First-principles data

[PBEsol] AgLiTa2O6 (Cmmm): electron effective mass = 0.40 m₀
[PBE] ScInGa2O6 (Cm): electron effective mass = 0.26 m₀
[r2SCAN+D3(BJ)] CaMg2Bi2 (P-3m1), +1.5% [0001] uniaxial strain (remark: doubtful): electron effective mass = 0.29 m₀
[AM05] Sn2SiGeO8 (Pmmm), +0.5% biaxial strain parallel to (001): electron effective mass = 0.17 m₀
[r2SCAN] Al5P3As2 (R3m): electron effective mass = 0.33 m₀
[PBEsol] GeSi2O6 (C2), +1% biaxial strain parallel to (001), zero out-of-plane strain: electron effective mass = 0.52 m₀
[r2SCAN] BaMgTe2O7 (Ama2), -3% uniaxial strain along [100]: electron effective mass = 1.00 m₀
[PBE+D3(BJ)] willemite-II Si3N4 (I-43d): electron effective mass = 0.61 m₀ [lab value: Si3N4 (amorphous): electron mass = 0.5 m_e (film, approximate value)]
[PBE] KLaSn2O6 (P4/mmm): electron effective mass = 0.19 m₀
[PBEsol] KMgNiO6I (P312), +3.6% biaxial strain parallel to (0001): electron effective mass = 0.72 m₀
[PBE] Cd3BeZnSeTe4 (C222): electron effective mass = 0.09 m₀
[SCC-DFTB (tight binding)] hexagonal diamond Si (P63/mmc), -0.5% biaxial strain parallel to (10-10): electron effective mass = 0.11 m₀ [lab value: unstrained Si (Fd-3m): electron mass = 0.26 mₑ (a conductivity mass)]